DFT (LDA) run on monoclinic LaYO3 [Cm, No. 8], (001) in-plane biaxial strain of -1% finished: d_max from O to its first coordination shell = 2.577 Å, lattice strain Δd/d_0 of the (001) planes = 0.808 %
DFT-PBE run on Ni3Zn3In2 [Pmm2] finished: volume = 15 Å³ per atom
DFT-PBE run on high-temperature LaBO3 finished: softest optical mode frequency at q = 0 (negative if unstable) = 49.75 1/cm, average high-frequency dielectric constant = 3.686, zero-frequency electronic refractive index (directional average) = 1.920; vs measured: LaBO3 (Pnma): refractive index 1.882 (at 589 nm, greatest principal value)
DFT-PBEsol run on AlBAs2 [I212121], -1% uniaxial strain along [001] finished: calculated min. direct gap = 0.694 eV
GW (G₀W₀@PBE) run on half-Heusler ZrPdSn finished: calculated band gap E_g = 0.7 eV
DFT-PBE run on BePdF6 [R-3], -3.6% biaxial strain in the (0001) plane finished: harmonic mean of the directional hole effective masses = 3.354 m₀, energy relative to the unstrained structure = 9.598 meV per atom, mean biaxial stress (tension positive) = -3.610 GPa
DFT-PBE run on B20 MnSi [P213, No. 198] finished: net magnetic moment μ = 0.5 Bohr magnetons per atom; vs measured: saturation moment per atom 0.2 μB (below Curie temperature)
SevenNet-l3i5+D3(BJ) (machine-learned potential) run on tetragonal Ti2PtNiGe2 [P-4m2, No. 115] finished: softest optical mode frequency at q = 0 (negative if unstable) = 122.8 1/cm
MACE-MPA-0+D3(BJ) (machine-learned potential) run on cubic Sr2Ta2O7 [Fd-3m, No. 227] finished: enthalpy of formation = -3.2 eV/atom
WC run on cubic RuRhNiAl [F-43m, No. 216] finished: net magnetic moment μ = 0.1 Bohr magnetons per atom
DFT-PBE run on NbWS4 [P-6m2], +3.38% shear strain between [1-100] and [11-20] finished: N(E) within ~0.2 eV of E_F = 0.419 states/eV per atom
DFT-PBEsol run on monoclinic PbHg5S3Se3 [Cm, No. 8] finished: enthalpy of formation = -0.2 eV/atom
MACE-MPA-0+D3(BJ) (machine-learned potential) run on cubic TiNiGe [F-43m, No. 216], fixed TiNiSn cell finished: arithmetic mean of the Voigt and Reuss shear moduli = 48.44 GPa, polycrystalline Young's modulus (Hill) = 119.8 GPa, c11 = 119.3 GPa, c12 = 54.24 GPa, c44 = 63.28 GPa, Poisson's ratio (Voigt–Reuss–Hill average) = 0.237
DFT-PBEsol run on rhombohedral RuFe3Sn4 [R3, No. 146] finished: N(E) within ~0.2 eV of E_F = 0.960 states/eV per atom, degree of spin polarisation around E_F = -68.20 %, largest single-site spin moment (m_max) = 1.668 μB
PBEsol+D3(BJ) run on monoclinic HgZn5S6 [Pm, No. 6] finished: harmonic mean of the directional hole effective masses = 0.365 m₀
DFT-PBEsol run on rhombohedral NiHgAl4 [R-3m, No. 166], (0001) in-plane biaxial strain of -1% finished: N(E) within ~0.2 eV of E_F = 0.313 states/eV per atom, energy relative to the unstrained structure = 1.678 meV per atom, mean biaxial stress (tension positive) = -1.502 GPa
DFT (LDA) run on tetragonal TiAl [P4/nmm, No. 129], [100] axis strained uniaxially by -1.5% finished: N(E) within ~0.2 eV of E_F = 0.946 states/eV per atom, mean Fermi speed = 2.515 10⁵ m/s
DFT-PBE run on rock-salt SrSe [Fm-3m] finished: arithmetic mean of the Voigt and Reuss shear moduli = 27.13 GPa, polycrystalline Young's modulus (Hill) = 66.75 GPa, c11 = 93.33 GPa, c12 = 15.20 GPa, c44 = 21.17 GPa
DFT-r2SCAN run on trigonal Mn2PdSSe2 [P3m1, No. 156] finished: calculated band gap E_g = 0.0 eV
rigid-ion Morse (force field) run on monoclinic GeSiO4 [C2, No. 5], (001) in-plane biaxial strain of -0.75% finished: energy relative to the unstrained structure = 0.733 meV per atom, mean biaxial stress (tension positive) = -0.816 GPa
DFT-PBE run on Sr2ZrTiO6 [P4/mmm], at 3 GPa finished: volume = 13 Å³ per atom
DFT-PBEsol run on seifertite (SiO2) [Pbcn, No. 60] finished: volume = 8 Å³ per atom; vs measured: SiO2 (P3221): volume 12.56 Å³/atom (298 K, diffraction)
TPSS run on tetragonal Sr2TiHfO6 [P4/mmm, No. 123] finished: volume = 13 Å³ per atom
SevenNet-0 (machine-learned potential) run on Sc4N3F3 [C2] finished: enthalpy of formation = -2.5 eV/atom
GFN1-xTB (tight binding) run on Nb [Im-3m] finished: incompressibility = 101 GPa; vs measured: bulk modulus 171 GPa (isothermal, K' fixed at ultrasonic value, high-pressure X-ray diffraction)
PW91 run on tetragonal Mn2NiGaN [P4/mmm, No. 123], [001]–[100] shear strain: +5.4% finished: N(E) within ~0.2 eV of E_F = 0.545 states/eV per atom, degree of spin polarisation around E_F = -1.57 %, largest single-site spin moment (m_max) = 1.554 μB
DFT-r2SCAN run on α-CsSnI3 [Pm-3m], +2% uniaxial strain along [001] finished: volume = 49 Å³ per atom; vs measured: unstrained CsSnI3 (Pnma): volume 43.59 Å³/atom (300 K, diffraction)
DFT-r2SCAN run on trigonal BaAuInAs2 [P3m1, No. 156], [0001] axis strained uniaxially by +3% finished: calculated band gap E_g = 0.0 eV
DFT-PBE run on Hf2GeSiO8 [Pmmm] finished: enthalpy of formation = -2.6 eV/atom
PET-OMat-S (machine-learned potential) run on orthorhombic LaScO3 [Pnma, No. 62], (001) in-plane biaxial strain of -2% finished: energy relative to the unstrained structure = 9.032 meV per atom, mean biaxial stress (tension positive) = -5.512 GPa
PET-MAD-S 1.6 (machine-learned potential) run on tetragonal MoP [I41md, No. 109] finished: enthalpy of formation = -0.7 eV/atom
DFT-PBEsol run on tetragonal ScAlN2 [P4/mmm, No. 123] finished: calculated band gap E_g = 0.6 eV